First-principles data

Q: What does PBEsol give for cinnabar (HgS) [P3₂21]?
A: The Hill-averaged shear modulus GH is 16.26 GPa, the E_Hill is 39.35 GPa, the elastic modulus C11 is 39.03 GPa, the elastic modulus C12 is 6.37 GPa and the elastic modulus C13 is 16.18 GPa.
As measured, it has a C11 of 35.36 GPa (cinnabar, single crystal), a C12 of 7.02 GPa (α (cinnabar), single crystal, constant electric field) and a C13 of 8.66 GPa (cinnabar, single crystal).

Task: estimate the LDA result for BiVTe4 [P-6m2].
Answer: net spin moment 0.13 μB/atom

Task: estimate the PBE result for AgAuB₄C₄ [P2/m].
Answer: lattice parameter a 4.655 angstrom, lattice constant b 2.740 angstrom, unit-cell parameter c 9.251 angstrom, theoretical density 5.576 g/cc, average nearest-neighbor distance ⟨dNN⟩ 1.690 angstrom and lattice parameter β (conventional cell) 90.22 degrees

Task: estimate the PBE result for Al₃PAsSb [Cm] (remark: without LO-TO splitting).
Answer: highest Γ-point phonon frequency 402 cm-1

Task: estimate the LDA result for Hf₃SSe₄Te [P3m1].
Answer: density of states within about 0.2 eV of the Fermi energy 0.139 states/eV per atom

Task: estimate the PET-OMat-S (machine-learned potential) result for HfZrN2 [P4/mmm].
Answer: mean atomic volume 11.9 Å³ per atom

Task: estimate the PBE+U result for K₂MnNiO₃ [P2₁2₁2₁].
Answer: formation energy from the elements -1.47 eV per atom

Task: estimate the HSE06@PBE result for GaBN2 [P3m1] (-0.8% biaxial strain in the (0001) plane).
Answer: theoretical energy band gap 4.34 eV

Task: estimate the PBE+D3 result for orthorhombic ZnSiN2 [Pna21] (-1% uniaxial strain along [001]).
Answer: harmonic mean of the directional hole effective masses 1.134 m₀, E_strained − E_unstrained 1.125 meV atom⁻¹ and σ_uniaxial (tensile > 0) -3.458 GPa

Task: estimate the SevenNet-l3i5 (machine-learned potential) result for Zr₄CrN₅ [I4/m].
Answer: formation energy from the elements -1.37 eV per atom

Q: What does r2SCAN give for CuCrO₂ [C2/m] (+0.8% strain applied along the [001] axis)?
A: The harmonic mean of the directional hole effective masses is 1.540 m₀ and the maximum site-projected spin moment is 2.805 μ_B.
As measured, CuCrO2 (R-3m) has an ordered moment of 2.8 μB (for Cr, give or take 0.2, the largest moment of an elliptical helix, at 5 K, by neutron diffraction, on a single crystal).

Task: estimate the WC result for HfSnO₄ [Cmmm] (remark: without LO-TO splitting).
Answer: highest Γ-point phonon frequency 757 cm-1